Calculated properties

Q: What does HSE06 give for Sb2Te3 in Fdd2?
A: The calculated lowest direct bandgap is 0.550 eV.

Task: estimate the r2SCAN50 result for SrTa2S5O in Cm (+1% uniaxial strain along [001]).
Answer: calculated lowest direct bandgap 4.470 eV

Task: estimate the HSE06 result for TaLaCa2O6 in R-3, No. 148.
Answer: calculated lowest direct bandgap 5.537 eV

Q: What does rSCAN give for Li2YScSeS3 in Pm?
A: The calculated lowest direct bandgap is 1.960 eV.

Task: estimate the HSE06 result for Ra3Sr3Se2O4 in P-1.
Answer: calculated lowest direct bandgap 2.760 eV

As measured, In3AlP4 (alloy, P63mc) has a band gap of 2.05 eV (nanostructure, 300 K, cathodoluminescence).
Q: What does PBE0 give for In3AlP4 in P-43m, No. 215 (uniaxial strain ε = -1% along [111])?
A: The calculated lowest direct bandgap is 2.688 eV.

Q: What does r2SCAN+D3(BJ) give for GaBP2 in R3m (+3% biaxial strain in the (0001) plane)?
A: The calculated lowest direct bandgap is 1.246 eV.

Task: estimate the RS-DDH+SOC result for NaAg3ZrTe4 in P-43m.
Answer: calculated lowest direct bandgap 2.928 eV